DFT results

Cr₂FeCoO₆ (R3), (112̄0) biaxial strain, ε = -0.5%
functional: PBEsol
largest spin moment on one atom: 3.387 μB
energy relative to the unstrained cell: 0.415 meV/atom
mean in-plane stress, positive in tension: -1.403 GPa

Cs₂SnPbCl₆ (P4/mmm), under 8 GPa
functional: LDA
volume: 27.2 Å³ per atom

Ge2SbPO (Cm)
functional: PET-OMat-S (machine-learned potential)
volume: 23.7 Å³ per atom

InCrBr3 (P21/c)
functional: PBEsol
net moment: 0.80 μB per atom

Cs₂TeCl₃Br₃ (R3m)
functional: PET-OMAD-S+D3(BJ) (machine-learned potential)
bulk modulus: 16 GPa

ZrPN₃ (Amm2)
functional: PET-MAD-S 1.6 (machine-learned potential)
shear modulus (Hill average): 68.95 GPa
Young's modulus (Hill average): 183.2 GPa
Poisson's ratio (Hill average): 0.329
longitudinal speed of sound in a polycrystal: 8.495 km/s
transverse speed of sound in a polycrystal: 4.293 km/s
elastic Debye temperature: 586.6 K

BaSrHfZrO₆ (Pmmm), +1.5% shear, axes [001] and [010]
functional: PBEsol
remark: doubtful: the cells may differ in a second way, such as a distortion that only some of them made, so their differences needn't come from the stated change
mean electron mass: 0.48 electron masses

dhcp palladium, (0001) biaxial strain, ε = +2%
functional: PBE
remark: without LO-TO splitting
top optical phonon: 211 cm⁻¹

PbTiBr6 (P312)
functional: r2SCAN+D3(BJ)
remark: without LO-TO splitting
top optical phonon: 243 cm⁻¹

SrCaZr₂O₆ (Fm3̄m)
functional: PBEsol
bulk modulus: 166 GPa

GaInO₃ (P6₃/mmc), with the lattice vectors of ScInO₃
functional: r2SCAN
hole mass (harmonic mean over directions): 1.596 m_e

TaTi₂Al₆ (C222)
functional: r2SCAN
volume: 16.6 Å³ per atom

TiSi₅C₆ (P3m1)
functional: GLLB-SC
hole mass (harmonic mean over directions): 0.904 m_e

MgGa₂S₂Se₂ (C2)
functional: PBE
remark: doubtful: it includes the strain energy of another functional's geometry
energy of formation: -0.84 eV per atom

NbInS₂ (P6̄m2)
functional: MACE-MPA-0 (machine-learned potential)
energy of formation: -0.89 eV per atom

hexagonal close-packed niobium metal
functional: PBEsol+SOC
density of states within about 0.2 eV of the Fermi level: 1.416 states/eV per atom
mean Fermi velocity: 4.648 10⁵ m/s

NaCl-type SmO, under 12 GPa
functional: PBE
remark: without LO-TO splitting
top optical phonon: 339 cm⁻¹

zinc-blende InP (F-43m)
functional: r2SCAN
remark: without LO-TO splitting
top optical phonon: 296 cm⁻¹
observed: highest zone-centre phonon = 308.2 cm⁻¹ (zincblende, 4.2 K, quoted from earlier work)

Hf2ZrTiO8 (C222), +4.5% biaxial strain in the (001) plane, other dimensions held
functional: PBEsol
remark: doubtful
hole mass (harmonic mean over directions): 1.924 m_e

perovskite SrTaNO₂ (I4/mcm), (100) biaxial strain, ε = +3%
functional: r2SCAN
volume: 13.5 Å³ per atom

VMoN₂ (R3̄m)
functional: optB88-vdW
volume: 9.6 Å³ per atom

MoW₃S₈ (Imm2), uniaxial strain ε = -1.2% along [001]
functional: PBE+D3(BJ)
lattice constant a: 3.161 Å
lattice constant b: 24.26 Å
lattice constant c: 5.395 Å
density: 7.255 g/cm³
mean distance to the nearest neighbour: 2.396 Å
shortest distance from Mo to its first shell of neighbours: 2.396 Å

CoNiSi4 (I41/amd)
functional: PBE
volume: 13.0 Å³ per atom

Ga₃AlO₆ (R3)
functional: HSE06@PBE
calculated band gap: 4.68 eV
observed: Al0.5Ga1.5O3 (alloy, monoclinic beta, C2/m): band gap = 5.15 eV (film, XPS energy loss onset)

CdZnSn2O6 (R3), -2.25% biaxial strain in the (10-10) plane
functional: PBEsol
mean electron mass: 0.18 electron masses

LaYSc₂O₆ (P6̄m2)
functional: SevenNet-0 (machine-learned potential)
volume: 14.6 Å³ per atom

Mg₄TiSnO₈ (F4̄3m), +1.5% shear, axes [110] and [001]
functional: rigid-ion Morse (force field)
energy relative to the unstrained cell: 0.702 meV/atom
shear stress: 1.340 GPa

FePb2TaO6 (Fm-3m)
functional: PBEsol
lattice constant a: 7.986 Å
density: 9.744 g/cm³
mean distance to the nearest neighbour: 2.154 Å

SiGe₃ (P6̄m2), uniaxial strain ε = -1% along [11̄00]
functional: PBEsol
volume: 22.0 Å³ per atom

Pt₄Co₂Ge₃ (Amm2), (001) biaxial strain, ε = +1%
functional: PBEsol
calculated band gap: 0.00 eV

InGaSeTe (R3m), +1.5% biaxial strain in (0001), no Poisson relaxation
functional: LDA
calculated band gap: 0.21 eV

Hg₂ZnTe₃ (C2)
functional: r2SCAN
hole mass (harmonic mean over directions): 0.519 m_e
shear modulus (Hill average): 13.32 GPa
Young's modulus (Hill average): 33.05 GPa